Within PBEsol, ReNiBi (F-43m, #216) is found to have a formation energy of 0.99 eV per atom.
KCa4AsO3 (P-6m2) was studied in revTPSS (remark: doubtful: it includes the strain energy of another functional's geometry), where its formation energy equals -1.91 eV per atom.
W3NbS4Te4 (P3m1, #156) was studied in r2SCAN+D3(BJ), where its formation energy equals -0.56 eV per atom.
RbYSn2O6 (I-42m, #121) was studied in PBEsol, where its formation energy equals -2.13 eV per atom.
BiSeCl (Pnma, #62) was studied in revPBE (remark: doubtful: it includes the strain energy of another functional's geometry), where its formation energy equals -0.57 eV per atom.
D022 MoAl3 was studied in PET-OMAD-S (machine-learned potential), where its formation energy equals -0.26 eV per atom.
TiMoN2 (P3m1) was studied in PET-OMat-S (machine-learned potential), where its formation energy equals -1.02 eV per atom.
Within PBE, Ca2ZrHfO6 (P4mm) is found to have a formation energy of -3.26 eV per atom.
Within PET-OMat-S (machine-learned potential), CuSbS2 (R-3m, #166) is found to have a formation energy of -0.10 eV per atom. Experimentally, CuSbS2 (Pnma) has a formation enthalpy of -127 kJ/mol (at 298 K, by electromotive force measurements).
Within PW91, 4H-ZnS (P63mc) (started as P63mc) (remark: doubtful: it includes the strain energy of another functional's geometry) is found to have a formation energy of -0.85 eV per atom. In experiments on ZnS (phase not stated), the formation enthalpy is -206 kJ/mol (298 K).
ZnPbBi2 (P4/mmm, #123) was studied in LAK (remark: doubtful: it includes the strain energy of another functional's geometry), where its formation energy equals 0.35 eV per atom.
WS3 (P6/mmm, #191) was studied in SevenNet-0 (machine-learned potential), where its formation energy equals -0.01 eV per atom.
Ca3La3Sn2 (Pmmm, #47) was studied in rSCAN (remark: doubtful: it includes the strain energy of another functional's geometry), where its formation energy equals -0.46 eV per atom.
VGeGa (Fdd2, #43) was studied in SevenNet-l3i5 (machine-learned potential), where its formation energy equals -0.22 eV per atom.
Within PET-OMAD-S (machine-learned potential), W3Mo2 (Fmmm, #69) is found to have a formation energy of 0.00 eV per atom.
Within PBE, IrPtSi2 (Pmc2_1, #26) is found to have a formation energy of -0.74 eV per atom.
LaFeO3 (R-3c, #167) (initially R3c) was studied in PBE+rVV10L (remark: doubtful: it includes the strain energy of another functional's geometry), where its formation energy equals -2.48 eV per atom. When LaFeO3 (Pnma) is measured, the formation enthalpy is -1351 kJ/mol (compiled experimental thermochemistry).
LiMoP2O8 (P3, #143) was studied in PBE, where its formation energy equals -2.07 eV per atom.
Pb4Sn2Bi2O13 (Imm2, #44) was studied in PBEsol, where its formation energy equals -1.24 eV per atom.
Within PBE+D4, In5GaP6 (P3m1, #156) (remark: doubtful: it includes the strain energy of another functional's geometry) is found to have a formation energy of -0.22 eV per atom.
Within SevenNet-l3i5 (machine-learned potential), CaBaZr2O6 (P4mm, #99) is found to have a formation energy of -3.16 eV per atom.
InGaTe2 (Pmn21) was studied in PBEsol, where its formation energy equals -0.23 eV per atom.
In2AlGaS6 (R3, #146) was studied in MACE-MPA-0 (machine-learned potential), where its formation energy equals -0.61 eV per atom.
EuSrS2 (P4/mmm, #123) was studied in SevenNet-0 (machine-learned potential), where its formation energy equals -2.14 eV per atom.